DFT results

Q: What does DFT-r2SCAN give for SnSe2 (P42/nmc)?
A: The electronic contribution to the dielectric constant from r2SCAN is 8.11.
In the lab, SnSe2 (P-3m1) shows an electronic permittivity of 9.4 (along c, infrared reflectivity).

Task: estimate the DFT-r2SCAN result for NaCl-type SrO.
Answer: crystal density 5.01 g/cm³, E_hull (compound itself excluded from the hull) -830 meV atom⁻¹ and cohesive energy of the solid 5.29 eV per atom
When it is measured, the density is 5.1 g/cm³ (cubic, 298 K) and the cohesive energy is 1002 kJ/mol (atomization energy of the solid, per formula unit).

Task: estimate the DFT-PBE result for LiBa2AgAs2 (P-6m2, hexagonal).
Answer: conduction-band effective mass 0.06 mₑ

Q: What does DFT (LDA) give for Zr2VRe3 (R-3m, rhombohedral)?
A: The atomic volume is 16.5 Å³ per atom.

Q: What does DFT-HSE06 give for Rb2NaP (Cmcm, orthorhombic)?
A: The atomic volume is 36.1 Å³ per atom.

Task: estimate the r2SCAN+rVV10 result for MgGaCl3 (Pm-3m, cubic).
Answer: enthalpy of formation -1.58 eV per atom

Q: What does a learned potential, quasi-harmonic to first order, on a structure that the potential relaxed and DFT didn't give for La4Rh3 (I-43d)?
A: The orientationally averaged coefficient of linear thermal expansion α at room temperature from a machine-learned interatomic potential is 11.1 10⁻⁶/K, the mean αL (ML potential, 300–1000 K) is 11.2 10⁻⁶/K, the thermodynamic Grüneisen parameter at room temperature computed with a machine-learned interatomic potential is 1.43, the thermal pressure coefficient αK_T at room temperature (MLIP) is 2.30 MPa/K, the αa(300 K) from a machine-learned interatomic potential is 11.1 10⁻⁶/K and the MLIP-predicted axial thermal expansion coefficient αb at room temperature is 11.1 10⁻⁶/K.

Q: What does DFT-r2SCAN give for PtZrSe4 (P-3m1, trigonal)?
A: The high-frequency dielectric constant ε∞ is 13.82.

Task: estimate the a learned potential, Reuss's bound at 300 K, on a structure that the potential relaxed and DFT didn't result for CaAgSn (Pnma, orthorhombic).
Answer: KR (300 K, MLIP) 53.2 GPa

Q: What does r2SCAN+rVV10 give for ZrTi2S6 (C2/m) (no spin)?
A: The enthalpy of formation is -1.59 eV per atom.

Q: What does a fit to the RPA's screening (on r2SCAN's bands) give for ZnBe(SeCN)4 (P-4, tetragonal)?
A: The screening parameter μ is 1.14 Å⁻¹.

Task: estimate the DFT-r2SCAN result for RbB3O5 (C2/c).
Answer: atomic volume 10.8 Å³ per atom
Experimentally, RbB3O5 (P212121) has a volume of 12.39 Å³/atom (diffraction).

Task: estimate the DFT-r2SCAN result for PtPb (P63/mmc).
Answer: logarithmic average phonon frequency ω_log in r2SCAN 7.4 meV, clean-limit London penetration depth (r2SCAN) 38 nm, clean-limit coherence length (r2SCAN) 276 nm, r2SCAN superconducting gap anisotropy on the Fermi surface 66 % and electron–phonon coupling constant times mean square phonon energy 57 meV²

Q: What does DFT-PBEsol give for SrMg3Ga (P4/nmm)?
A: The atomic volume is 25.1 Å³ per atom.

Task: estimate the r2SCAN+U result for epsilon-Fe2O3.
Answer: crystal density 4.97 g/cm³ and E_hull (compound itself excluded from the hull) 34 meV atom⁻¹
Measurements on Fe2O3 (hematite, R-3c) find a density of 5.26 g/cm³ (specific gravity).

Task: estimate the DFT-HSE06 result for tetragonal BaTiO3.
Answer: computed band gap 3.37 eV
In experiments on BaTiO3 (P4mm), the band gap is 3.23 eV.

Task: estimate the DFT-r2SCAN result for Rh2O3 (Pbcn).
Answer: computed band gap 0.98 eV
In the lab, Rh2O3 (Rh2O3-I, corundum, R-3c) shows an optical gap of 1.22 eV (indirect, weak transition near 830 nm, reflectance).

Task: estimate the r2SCAN, averaged at 300 K result for BaCd2As2 (P-3m1, trigonal).
Answer: mean hole effective mass mh* 0.25 mₑ

Task: estimate the DFT-r2SCAN result for Sr2WRe2O12 (Pba2).
Answer: net magnetization 0.00 μB/atom

Q: What does DFT-HSE06 give for ZnInPS (P-421m)?
A: The computed band gap is 1.84 eV.

Task: estimate the DFT-PBE result for TaO2I2 (I4/mmm, tetragonal).
Answer: atomic volume 29.1 Å³ per atom

Q: What does DFT-r2SCAN give for HfAuAl (P-62m, hexagonal)?
A: The crystal density is 12.32 g/cm³, the cohesive energy of the solid is 5.10 eV per atom and the density of states at the Fermi level is 0.277 per eV per atom.

Q: What does DFT-HSE06 give for CsPO2Se (P-1, triclinic)?
A: The computed band gap is 4.63 eV.

Q: What does vdW-DF-cx give for NbS2ICl (P-1, triclinic)?
A: The net magnetization is 0.00 μB/atom.